Computed values

At the r²SCAN level, trigonal barium niobium oxide (Ba8Nb7O24) in P3m1, No. 156 shows a density of 6.27 g/cm^3, an energy relative to competing phases of 32 meV atom⁻¹, an atomisation energy per atom of 6.46 eV atom⁻¹ and an electronic density of states at the Fermi level N(E_F) of 0.13 per eV per atom. According to r2SCANh, rhombohedral sodium niobium oxide (Na2Nb4O11) in R-3c, No. 167 (remark: without LO-TO splitting) has an ω_max(Γ) of 889 cm^-1. According to Boltzmann equation in the hybrid HSE06, orthorhombic calcium indium oxide (Ca2In2O5) in Pnma, No. 62 has a coherence fraction κ_C/κ_L at 300 K (HSE06, BTE) of 13.04 %, a ratio of maximum to minimum directional lattice thermal conductivity at 300 K from the Boltzmann transport equation with HSE06 of 1.16, a smallest principal value of the lattice thermal conductivity tensor at 300 K (HSE06) of 3.75 W/mK, a phonon ⟨Γ/ω⟩ at 300 K (HSE06, BTE) of 2.28 % and a mean phonon thermal conductivity at 300 K from Boltzmann transport with the HSE06 hybrid functional of 4.00 W/mK. According to Boltzmann equation in r2SCAN, with Mg's mass set to 61, trigonal Yb-Mg-Bi compound YbMg2Bi2 in P-3m1, No. 164 (temperature: 300, mass of: Mg, mass: 61.0) has an average phonon linewidth-to-frequency ratio at 300 K from the r2SCAN Boltzmann transport equation with the mass of one element modified of 1.38 %, a relative coherence contribution to the lattice thermal conductivity at 300 K (BTE, r2SCAN, one element's mass changed) of 2.19 %, a 4-phonon to total scattering rate ratio τ_4ph⁻¹/τ_tot⁻¹ for heat-carrying modes with one element's mass rescaled (phonon BTE, r2SCAN, 300 K) of 12.4 % and a mean free path above which phonons carry half of the heat at 300 K (Boltzmann transport equation, r²SCAN, altered mass for one element) of 19.2 nm. At the r2SCAN with spin-orbit coupling level, rhombohedral Sc2CO in R-3m, No. 166 shows an E_inv (r2SCAN, negative for inverted bands) of 0.47 eV. At the r²SCAN level, SrCaSn in Pnma shows a V/N of 35.0 A^3/atom. Measurements on it find a volume of 35.12 Å³/atom (diffraction). According to r²SCAN, tetragonal Nd-Mg-Ni compound Nd2MgNi2 in P4/mbm, No. 127 has a signed spin polarisation of the current (majority +, minority −) of 0.00 %, a minimum plasma frequency over all directions of 3.04 eV, a largest principal value of the plasma frequency tensor of 3.56 eV, a resistivity–mean free path product of 18.3 10⁻¹⁶ Ω m², a ρλ figure of merit along the optimum axis of 14.3 10⁻¹⁶ Ω m² and a resistivity times electron mean free path along the axis where the product is largest of 21.2 10⁻¹⁶ Ω m². At the HSE06 level, orthorhombic cadmium zinc sulfide (CdZn2S3) in Cmc21, No. 36 shows a net magnetization of 0.00 μB/atom. At the r2SCAN+rVV10 level, rhombohedral Pt-Au-Sn compound PtAu2Sn4 in R-3m, No. 166 shows a median-to-maximum ratio of the plasma frequencies along the three principal axes of 1, a solar absorption efficiency of a flat surface of 30 %, a light transmittance τ_v of a layer of thickness 10 nm under daylight illumination of 17 %, a quasi-static Q_LSPR (−ε_1/ε_2) at 633 nm of 0.35, a reflectivity at 633 nm of 64 % and a polarization contrast in reflectance at 633 nm of 10 points. According to r²SCAN, cubic tantalum aluminum carbide (Ta3Al2C) in P4132, No. 213 has a calculated VBM–CBM gap of 0.00 eV. At the r2SCAN, from the Fermi surface level, β-Nb2N in P-31m, No. 162 shows a ⟨ħω_p⟩ of 3.88 eV. According to r²SCAN, rhombohedral Fe-Ni compound Fe4Ni in R-3m, No. 166 has a G of 83 GPa and a Young's modulus of 216 GPa. According to r²SCAN, the (111) surface of ScFe2 in Fd-3m has an E_vac − E_F of 3.14 eV. At the r²SCAN level, monoclinic strontium yttrium silver sulfide (Sr2YAg5S6) in C2/m, No. 12 shows a V/N of 22.1 A^3/atom. According to r2SCAN+D4, the (0001) surface plane of rhombohedral bismuth antimonide (BiSb) in R3m, No. 160 (remark: may be polar) has a γ_surf of 0.34 J/m^2. At the r²SCAN level, a (010)-oriented monoclinic CaNdMgTaO6 surface in Pc, No. 7 shows a γ_surf of 1.44 J/m^2.